When a free-standing 2D crystal of GeBi2Te4 (under an in-plane biaxial strain of +0.8%) is calculated with optB88-vdW (remark: doubtful), the ionization potential is 5.50 eV.
We ran r²SCAN on Ti2TaWRu4 in P4/mmm and found that its D_calc is 12.02 g cm⁻³, its avg. NN distance rNN is 2.687 Å, its cell parameter a is 4.413 Å, its c is 6.135 Å and its average W-site bond length (8 nearest neighbors) is 2.687 Å.
We ran GGA-PBE on orthorhombic InAl2SbAs2 in #44 and found that its formation energy per atom is -0.29 eV per atom.
When tetragonal KLaHf2O6 in #123 is calculated with r²SCAN (remark: doubtful), the harmonic mean of the directional hole effective masses is 1.599 m_0.
When tetragonal ZrW4N5 in #87 is calculated with GGA-PBEsol, the average volume per atom is 10.5 Å³/atom.
We ran optB88-vdW on AuIn3 in I4/mmm (remark: doubtful: it includes the strain energy of another functional's geometry) and found that its formation energy per atom is 0.01 eV per atom.
When MgCu2-type lanthanum dialuminide is calculated with LDA, the average volume per atom is 21.3 Å³/atom.
We ran PET-OMat-S (machine-learned potential) on trigonal sulfur (S) in #152 (remark: without LO-TO splitting) and found that its highest optical phonon frequency at Γ is 488 cm^-1. In the lab, S (Fddd) shows a highest zone-centre phonon of 477 cm⁻¹ (the highest of the modes with A_g symmetry, below 20 K, by vibrational spectroscopy).
We ran GGA-PBEsol on SrPbTi2O6 in Fm-3m and found that its isotropic Poisson ratio (VRH) is 0.261, its longitudinal wave velocity of the polycrystalline aggregate is 7.008 km/s, its polycrystalline transverse sound velocity is 3.984 km/s and its Debye temperature from elastic constants is 576.4 K.
We ran LDA on YAgSb2 in P4/nmm and found that its calculated band gap is 0.00 eV.
We ran r²SCAN on monoclinic AuCu5Sn4Bi2 in #8 ((001) in-plane biaxial strain of -2.25%) and found that its longest Au–X distance (X = first-shell neighbor) is 2.996 Å and its lattice strain perpendicular to the (001) planes is 1.972 %.
We ran SevenNet-0+D3(BJ) (machine-learned potential) on trigonal Cd5MgS5Se in #156 (at 0.5 GPa) and found that its average volume per atom is 25.1 Å³/atom.
We ran GGA-PBEsol on orthorhombic PbCdSeTe in #38 (at 2 GPa) and found that its cell parameter a is 5.815 Å, its lattice constant b is 6.066 Å, its c is 6.222 Å, its D_calc is 7.963 g cm⁻³, its avg. NN distance rNN is 2.823 Å and its shortest Pb–X distance (X in the first shell) is 2.911 Å.
When hexagonal Mg2MoN2F in #187 is calculated with GGA-PBE, the formation energy per atom is -1.11 eV per atom.
When Te in Pm-3m (started as R-3m) is calculated with rVV10, the electronic DOS in a window of about ±0.2 eV centered on the Fermi energy is 0.601 states/eV per atom, the average Fermi velocity is 15.31 10⁵ m/s and the energy per atom referenced to the C2/m structure is 0.00 meV atom⁻¹.
We ran r²SCAN on K2NiF4-type strontium orthostannate in #139 ((110) in-plane biaxial strain of -0.8%) and found that its effective mass of electrons is 0.37 m_0.